DFT results

formula; space group; case; functional; remark; result; observed
4H-stannic sulfide; P63mc, #186; -1% (0001) biaxial strain; DD-r²SCANH; -; calculated energy band gap 2.40 eV; unstrained SnS2 (4-layer polytype, P63mc): band gap = 2.22 eV (optical absorption)
triclinic OSSb2Se; P1, #1; -; LDA; -; "directionally averaged hole effective mass (harmonic mean) 0.247 m_e; modulus of rigidity (Hill average) 16.06 GPa; VRH-averaged elastic modulus E 41.58 GPa; Poisson's ratio from the Hill-averaged bulk and shear moduli 0.295; longitudinal acoustic velocity (polycrystalline average) 3.125 km s⁻¹; transverse elastic wave velocity in the polycrystal 1.686 km s⁻¹"; -
tetragonal Ca2OTe; P4/nmm, #129; -; PET-OMAD-S (machine-learned potential); -; "elastic stiffness coefficient c11 78.69 GPa; elastic stiffness coefficient c12 80.57 GPa; elastic stiffness coefficient c13 16.48 GPa; elastic stiffness coefficient c33 102.0 GPa; elastic stiffness coefficient c44 19.57 GPa"; -
Cu3C; P6322; -; SG4; -; "elastic stiffness coefficient c33 164.5 GPa; elastic stiffness coefficient c44 19.25 GPa; Poisson's ratio from the Hill-averaged bulk and shear moduli 0.436; longitudinal acoustic velocity (polycrystalline average) 4.744 km s⁻¹; transverse elastic wave velocity in the polycrystal 1.601 km s⁻¹; elastic Debye temperature θD 245.8 K"; -
B2 cobalt monoaluminide; Pm-3m, #221; sheared by +3.6% between the [110] and [001] axes; LDA; -; calculated energy band gap 0.00 eV; unstrained CoAl (Pm-3m): band gap = 0 eV (metallic, no gap)
N; Immm; at 3 GPa; HSE06+BSE; -; "lowest direct exciton binding energy 4.835 eV; photon energy of the first optically allowed exciton resonance 7.338 eV; refractive index at 589 nm including excitonic effects 1.544"; N2 (solid) at ambient pressure: refractive index = 1.22 (at 488 nm, 60 K)
orthorhombic C2GeSi9; Pmm2, #25; +2.4% strain along the [100] axis, no transverse cell relaxation; HSEsol; -; "strain energy 6.763 meV atom⁻¹; σ_uniaxial (tensile > 0) 5.425 GPa"; -
orthorhombic AgBiF2S; Cmcm, #63; -; r²SCAN; -; volume 19.6 Å³/atom; -
cubic AlInSc2; Fm-3m, #225; -; PET-OMat-S (machine-learned potential); -; formation energy per atom -0.41 eV per atom; -
orthorhombic NNbO2Sr; Ima2, #46; -; PBEsol; -; volume 13.0 Å³/atom; -
rhombohedral BiNa7O6; R3, #146; -; MACE-MPA-0 (machine-learned potential); -; K0 56 GPa; -
trigonal CuNiSb2; P-3m1, #164; -2% (11-20) biaxial strain; SCAN+rVV10; -; calculated energy band gap 0.00 eV; -
tetragonal PbTe2; I4/mcm, #140; -; GFN1-xTB (tight binding); -; frequency of the lowest Γ-point optical mode (negative values denote imaginary frequencies) -54.53 cm-1; -
Mg2ZrCu; I4/mmm; -; PET-OMat-S (machine-learned potential); -; volume 19.2 Å³/atom; -
tetragonal AgInPt2; P4/mmm, #123; -; LDA; -; volume 16.0 Å³/atom; -
rhombohedral Ir4P4STe3; R3, #146; -; HISS; -; frequency of the lowest Γ-point optical mode (negative values denote imaginary frequencies) 114.3 cm-1; -
Hf3TiO8; C2/m; -1.6% biaxial strain in the (001) plane; r²SCAN+D3(BJ); without LO-TO splitting; top zone-centre optical mode 822 cm-1; -
tetragonal Ba2GeO4 (dibarium germanate); I4/mmm, #139; uniaxial strain ε = +1% along [001]; HISS; -; calculated energy band gap 5.26 eV; -
Cu2Ga2SeTe3; C2; -3.6% biaxial strain in the (001) plane, other dimensions held; PET-OMat-S (machine-learned potential); -; "strain energy 27.31 meV atom⁻¹; direction-averaged in-plane stress σip (positive for tension) -4.904 GPa"; -
SrZrSO6; P312; +3.6% shear strain between [11-20] and [0001]; r²SCAN+D3(BJ)-ATM; -; calculated energy band gap 2.85 eV; -
In2Al3N5; R3m; +1% biaxial strain in the (0001) plane; SevenNet-0+D3(BJ) (machine-learned potential); -; "strain energy 2.793 meV atom⁻¹; direction-averaged in-plane stress σip (positive for tension) 3.529 GPa"; -
tetragonal AgInTe2 (silver indium ditelluride); I-42d, #122; uniaxial strain ε = +2.25% along [110]; r²SCAN; -; volume 34.3 Å³/atom; unstrained AgInTe2 (I-42d): volume = 33.02 Å³/atom (diffraction)
hexagonal AlBBaF2O3; P63/m, #176; -; r²SCAN+D4; -; volume 12.0 Å³/atom; volume = 12.12 Å³/atom (diffraction)
Y2CuAu; Fm-3m; -; WC; -; formation energy per atom -0.58 eV per atom; -